Computed values

formula	space group	system	functional	remark	result	expt.
AlIr6Zn5	Immm, orthorhombic	uniaxially strained by +1% along [100]	hybrid DFT (HSE06)	-	mean density of states in a window of roughly ±0.4 eV centred on E_F 0.372 states/eV per atom; energy difference ΔE with respect to the unstrained lattice 1.249 meV per atom; axial stress under uniaxial loading (tensile positive) 3.021 GPa	-
Al4CuPt2	R-3m, rhombohedral	-	DFT (LDA)	doubtful: it includes the strain energy of another functional's geometry	heat of formation -0.77 eV/atom	-
RuTi15	Pm-3m, cubic	-	PET-OMat-S (machine-learned potential)	without LO-TO splitting	maximum zone-center phonon frequency (no LO-TO splitting) 241 cm⁻¹	-
rock-salt GaTe	Fm-3m	at 2 GPa	MACE-MPA-0 (machine-learned potential)	-	average volume per atom 25.0 Å3/atom	GaTe (C2/m) at ambient pressure: volume 29.94 Å³/atom (diffraction)
Cr4NbTa11	Pm-3m, cubic	uniaxially strained by -2% along [111]	DFT (r2SCAN)	-	average volume per atom 16.3 Å3/atom	-
Cu2Ni3Sn2	C2/m	at 9 GPa	DFT (r2SCAN)	-	longest Cu bond length in the first coordination shell 2.737 angstrom; relative volume change -6.660 %	-
NiPt4Mn3	Cmmm, orthorhombic	uniaxially strained by +3.6% along [100]	DFT-PBEsol	-	longest Mn bond length in the first coordination shell 2.709 angstrom; average lateral strain -1.079 %	-
Fe2MoB4	Immm, orthorhombic	biaxially strained by +2% in the (001) plane, cell otherwise fixed	DFT (r2SCAN)	-	total magnetic moment per atom 0.41 Bohr magnetons per atom	-
N	P42/mnm, tetragonal	-	vdW-DF	-	energy per atom referenced to the P63/mmc structure -8.86 meV per atom	-
V2CsS2O	P4/mmm, tetragonal	-	hybrid DFT (HSE06)	-	average volume per atom 20.0 Å3/atom	-
AlCu2Sr2	R-3m, rhombohedral	-	hybrid DFT (HSE06)	-	calculated energy band gap 0.00 eV	-
Sr3V2O8	R-3m	+3% biaxial strain in the (0001) plane, other dimensions held	DFT-PBEsol	-	calculated direct band gap 3.708 eV	unstrained Sr3V2O8 (R-3m): band gap 3.75 eV (powder, UV-vis diffuse reflectance)
NiSrO3	P63mc, hexagonal	-2.25% isotropic strain within the (11-20) plane	WC	doubtful	m_e* 1.35 m_0	-
hexagonal CrSi2	-	uniaxially strained by -1% along [0001]	DFT (r2SCAN)	-	lowest zone-center optical phonon frequency (negative if imaginary) 210.5 cm⁻¹	-
FeRuP4	P2/m, monoclinic	-1% isotropic strain within the (001) plane	r2SCAN+rVV10	-	average volume per atom 13.3 Å3/atom	-
Bi2O2Te	I4/mmm, tetragonal	uniaxially strained by +1% along [110]	MN12-SX	-	calculated direct band gap 1.655 eV	-